First-principles data

| compound | space group | lab value | functional | cell volume per atom [A^3/atom] |
|---|---|---|---|---|
| MnAl(HPO4)2(OH)·6H2O | P-1 | volume 8.69 Å³/atom (diffraction) | r2SCAN+U+rVV10 | 8 |
| SrLa3Mn4O12 | Im-3m, cubic | - | r2SCAN+U | 12 |
| MnCuSb | F-43m, cubic | - | r2SCAN | 19 |
| Cu2Ag7 | I4/mmm, tetragonal | - | r2SCAN | 16 |
| ordered Cs0.5Li0.5ZnCl3 | C2/c, monoclinic | - | r2SCAN+rVV10 | 26 |
| La8Ir3PdTe4 | R-3m | - | r2SCAN+rVV10 | 30 |
| Hf2Rh5Sn | Pbam, orthorhombic | - | r2SCAN | 16 |
| RbAgSbCl6 | P312, trigonal | - | r2SCAN+rVV10 | 31 |